## B2SbAs [P-4m2]
DFT (PBE) results
volume: 16 Å³ per atom

## Na$_2$AgCuI$_4$ [P$\bar{4}$2m, No. 111]
r2SCAN meta-GGA results
volume: 37 Å³ per atom

## SrPd$_2$As$_2$ [P4/nmm, No. 129]
DFT (PBE) results
volume: 20 Å³ per atom

## Y$_2$SeTe$_2$ [Amm2, No. 38]
optB86b-vdW results
volume: 35 Å³ per atom

## Nb$_2$SiN [Amm2, No. 38]
PET-MAD-S 1.6 (machine-learned potential) results
volume: 14 Å³ per atom

## Nb$_2$RhGa [Pmmm, No. 47]
DFT (PBEsol) results
volume: 16 Å³ per atom

## Li$_4$C$_2$SO$_5$ [C2, No. 5]
MACE-MPA-0 (machine-learned potential) results
volume: 11 Å³ per atom

## rhombohedral RuLaBa₂O₆ [R3̄]
MACE-MPA-0 (machine-learned potential) results
volume: 16 Å³ per atom
measured: RuLaBa2O6 (P-1): volume = 15.59 Å³/atom (diffraction)

## lead bromide (PbBr$_2$) [Pnma, No. 62]
r2SCAN+rVV10 results
volume: 36 Å³ per atom

## ordered Sn$_{0.5}$Ge$_{0.5}$O$_2$ [P$\bar{4}$2$_1$m, No. 113]
DFT (PBEsol) results
volume: 11 Å³ per atom

## CdZnTe2 [R3m]
PET-MAD-S 1.6 (machine-learned potential) results
volume: 32 Å³ per atom

## L12 La$_3$In [Pm$\bar{3}$m, No. 221]
SevenNet-0 (machine-learned potential) results
volume: 33 Å³ per atom
measured: volume = 32.88 Å³/atom (diffraction)

## L10 PdAu [P4/mmm]
WC results
volume: 16 Å³ per atom

## Mg$_2$SiGeO$_6$ [R3, No. 146]
MACE-MPA-0 (machine-learned potential) results
volume: 9 Å³ per atom

## HfZrTi$_2$O$_8$ [C222, No. 21]
DFT (PBE) results
volume: 13 Å³ per atom

## KAlGeO$_4$ [P6$_3$, No. 173]
DFT (PBE) results
volume: 16 Å³ per atom

## rock-salt magnesium sulfide [Fm$\bar{3}$m, No. 225]
PET-OMat-S (machine-learned potential) results
volume: 18 Å³ per atom
measured: volume = 17.61 Å³/atom (diffraction)

## ordered Al$_{0.75}$In$_{0.25}$N [P$\bar{4}$3m, No. 215]
revTPSS results
volume: 12 Å³ per atom

## 2H-MoTe2 [P63/mmc]
rev-vdW-DF2 results
volume: 25 Å³ per atom
measured: volume = 24.96 Å³/atom (diffraction)

## ScAlIn$_2$O$_6$ [Cm, No. 8]
DFT (PBEsol) results
volume: 12 Å³ per atom

## CaLaSn [P6$_3$/mmc, No. 194]
PET-MAD-S 1.6 (machine-learned potential) results
volume: 31 Å³ per atom

## Be$_5$ZnO$_6$ [Cm, No. 8]
MACE-MPA-0 (machine-learned potential) results
volume: 8 Å³ per atom

## Ti$_2$GaSeS$_2$ [C2, No. 5]
DFT (PBEsol) results
volume: 16 Å³ per atom

## Zr$_2$Al [I4/mcm, No. 140]
r2SCAN meta-GGA results
volume: 21 Å³ per atom

## BST50 (BaSrTi$_2$O$_6$) [P4/mmm, No. 123]
r2SCAN meta-GGA results
volume: 12 Å³ per atom

## Hf$_3$Nb$_5$C$_2$N$_6$ [Amm2, No. 38]
DFT (PBE) results
volume: 11 Å³ per atom

## Al$_6$P$_4$SbAs [Cm, No. 8]
PET-MAD-S 1.6+D3(BJ) (machine-learned potential) results
volume: 22 Å³ per atom

## ordered Ga$_{0.25}$Al$_{0.75}$N [P$\bar{4}$3m, No. 215]
PET-OMat-S (machine-learned potential) results
volume: 11 Å³ per atom

## K$_2$AgAs [Cmcm, No. 63]
PET-OMAD-S+D3(BJ) (machine-learned potential) results
volume: 27 Å³ per atom
measured: K2AgAs (C2221): volume = 29.86 Å³/atom (diffraction)

## boron nitride (BN) [F$\bar{4}$3m, No. 216]
DFT (PBE) results
volume: 6 Å³ per atom
measured: volume = 5.91 Å³/atom (diffraction)

## Ti3Sn2Sb2 [C2/m]
DFT (PBEsol) results
volume: 22 Å³ per atom

## cubic gallium phosphide
DFT-LDA results
volume: 20 Å³ per atom
measured: volume = 20.24 Å³/atom (diffraction)